Task: estimate the HSE06@PBE result for trigonal In6Ga2Se5S3 [P3m1] (+3% axial strain in the [1-100] direction).
Answer: calculated smallest direct gap 0.850 eV

Q: What does r²SCANh give for orthorhombic TaNbO5 [Pmc21]?
A: The calculated smallest direct gap is 3.908 eV.

Task: estimate the GLLB-SC result for Ag3SnP7 [P21/m].
Answer: calculated smallest direct gap 1.171 eV

Q: What does DFT-PBE give for orthorhombic La3Sn2N3O4 [Immm]?
A: The calculated smallest direct gap is 1.659 eV.

Task: estimate the DFT-PBEsol result for orthorhombic BiNbO4 (bismuth niobate) [Cmmm].
Answer: calculated smallest direct gap 1.456 eV
In the lab, BiNbO4 (P-1) shows an optical gap of 3.36 eV (at an unstated temperature, by diffuse reflectance, on a polycrystal).

Task: estimate the r²SCANh result for tetragonal ordered Ge0.5Si0.5O2 [P-421m] (constrained to the SnSiO4 lattice).
Answer: calculated smallest direct gap 2.351 eV

Task: estimate the HSE06@PBE result for rhombohedral NaAgClBr [R3m] ((0001) biaxial strain, ε = +0.75%).
Answer: calculated smallest direct gap 3.713 eV

Task: estimate the HSE06@PBE result for trigonal RbAgGeF6 [P3m1] (-0.8% axial strain in the [0001] direction).
Answer: calculated smallest direct gap 5.084 eV

Task: estimate the DFT-HSE06 result for monoclinic ScInAl2N4 [P2/m].
Answer: calculated smallest direct gap 3.210 eV

Q: What does DFT-r2SCAN give for tetragonal Ba2TiPbO6 [P4/mmm]?
A: The calculated smallest direct gap is 1.482 eV.

Task: estimate the HSE06@PBE result for HfSe2 [P21/c].
Answer: calculated smallest direct gap 1.692 eV
When HfSe2 (1T, P-3m1) is measured, the smallest direct gap is 2.02 eV (reflectivity).

Q: What does B3PW91 give for trigonal Al3SbAs2 [P3m1] ((0001) biaxial strain, ε = -4.5%)?
A: The calculated smallest direct gap is 1.701 eV.

Task: estimate the GW (G0W0@PBE) result for orthorhombic Pb2TiSnO6 [Amm2].
Answer: calculated smallest direct gap 3.496 eV

Q: What does PW91 give for YGaO3 [R-3c]?
A: The calculated smallest direct gap is 3.719 eV.

Task: estimate the DFT-HSE06 result for an isolated sheet of Mg2Cd2I5Cl3 (in-plane ε_xx = ε_yy = +2%).
Answer: calculated smallest direct gap 3.368 eV

Q: What does GW (G0W0@PBE) give for CsKCl2 [R-3m] (+0.5% biaxial strain in the (0001) plane)?
A: The calculated smallest direct gap is 7.654 eV.